Simulation summary

We ran DFT-PBEsol on Ca2NCl in R-3m (remark: without LO-TO splitting) and found that its highest zone-center phonon frequency is 431 cm-1.
We ran DFT-r2SCAN on W2C in Pbcn (+1.6% uniaxial strain along [001]) (remark: without LO-TO splitting) and found that its highest zone-center phonon frequency is 723 cm-1.
We ran MACE-MPA-0 (machine-learned potential) on NbNiAl2 in I-4m2 (remark: without LO-TO splitting) and found that its highest zone-center phonon frequency is 354 cm-1.
When wurtzite HgSe (constrained to the CdSe lattice) is calculated with SevenNet-0 (machine-learned potential) (remark: without LO-TO splitting), the highest zone-center phonon frequency is 166 cm-1. Experimentally, unstrained HgSe (F-43m) has a highest zone-centre phonon of 133 cm⁻¹ (90 K, Raman scattering).
We ran PET-OMat-S (machine-learned potential) on trigonal Pb$_{3}$C$_{2}$Ge in P3m1 (remark: without LO-TO splitting) and found that its highest zone-center phonon frequency is 437 cm-1.
When trigonal ordered W$_{0.5}$Mo$_{0.5}$N in P$\bar{3}$m1 is calculated with DFT-PBEsol (remark: without LO-TO splitting), the highest zone-center phonon frequency is 629 cm-1.
When hexagonal ordered Pd$_{2}$Ge$_{0.5}$Si$_{0.5}$ in P$\bar{6}$m2 is calculated with MACE-MPA-0 (machine-learned potential) (remark: without LO-TO splitting), the highest zone-center phonon frequency is 265 cm-1.
We ran MACE-MPA-0 (machine-learned potential) on orthorhombic ordered Ta$_{0.5}$Nb$_{0.5}$O$_{2}$ in Cmmm (remark: without LO-TO splitting) and found that its highest zone-center phonon frequency is 618 cm-1.